{"formula": "(1 1 0)-oriented BaAg2SiSe2Te2 surface", "sg": "Fmm2", "case": "t_film = 10.9 Å", "xc": "HSE06 hybrid DFT", "calculated smallest direct gap [eV]": 2.040}
{"formula": "(1 1 0)-oriented cubic Cs2NaAlF6 surface", "sg": "Fm-3m", "case": "t_film = 6.1 Å", "xc": "PBEsol+D3", "calculated smallest direct gap [eV]": 5.560}
{"formula": "Sr6S5Se", "sg": "C2/m", "xc": "v2-sregTM", "calculated smallest direct gap [eV]": 2.942}
{"formula": "(11-20)-oriented ordered Cd0.8Zn0.2S surface", "sg": "R3m", "case": "t_film = 4.0 Å", "xc": "HISS", "calculated smallest direct gap [eV]": 3.606}
{"formula": "(1 0 0)-oriented Mg2SnSiAs4 surface", "sg": "I-4", "case": "t_film = 12.0 Å", "xc": "HISS", "calculated smallest direct gap [eV]": 1.667}
{"formula": "(11-20)-oriented SrMg5P4 surface", "sg": "P-3m1", "case": "t_film = 6.3 Å", "xc": "DFT (PBEsol)", "calculated smallest direct gap [eV]": 0.960}
{"formula": "(0 0 1)-oriented HfSnO4 surface", "sg": "P2/c", "case": "t_film = 10.5 Å", "xc": "HSE06 hybrid DFT", "calculated smallest direct gap [eV]": 4.106}
{"formula": "SrTl2O2", "sg": "R-3m", "xc": "DFT-LDA", "calculated smallest direct gap [eV]": 1.598}
{"formula": "In2SSe2", "sg": "C2/m", "xc": "HISS", "calculated smallest direct gap [eV]": 2.526}
{"formula": "(10-10)-oriented SiO2 surface", "sg": "R32", "case": "t_film = 4.6 Å", "experiment": "bulk SiO2 (P42/mnm): optical gap = 8.75 eV (single crystal, 290 K, optical absorption threshold)", "xc": "HSE06@PBE", "calculated smallest direct gap [eV]": 5.695}
{"formula": "ordered MoSe0.5Te1.5", "sg": "Cm", "xc": "HISS", "calculated smallest direct gap [eV]": 1.457, "hole effective mass (harmonic mean over directions) [m0]": 1.117}
{"formula": "ordered In0.6Al0.4P", "sg": "C2", "experiment": "In0.6Al0.4P (alloy, P63mc): band gap = 2.23 eV (nanostructure, 300 K, photoluminescence)", "xc": "DFT (PBEsol)", "calculated smallest direct gap [eV]": 1.516}
{"formula": "(11-20)-oriented Cd3Hg2S2Te3 surface", "sg": "R3m", "case": "t_film = 6.6 Å", "xc": "mBEEF", "calculated smallest direct gap [eV]": 1.363}
{"formula": "(1 1 0)-oriented ordered Cd0.5Zn0.5S surface", "sg": "Pmc2_1", "case": "t_film = 10.2 Å", "xc": "HSE06 hybrid DFT", "calculated smallest direct gap [eV]": 2.810}
{"formula": "AgBi3O4Br2", "sg": "Amm2", "xc": "HSE06 hybrid DFT", "calculated smallest direct gap [eV]": 3.013}
{"formula": "(1 0 0)-oriented SrAu2SiSe4 surface", "sg": "I222", "case": "t_film = 16.4 Å", "xc": "SCAN+rVV10", "calculated smallest direct gap [eV]": 1.363}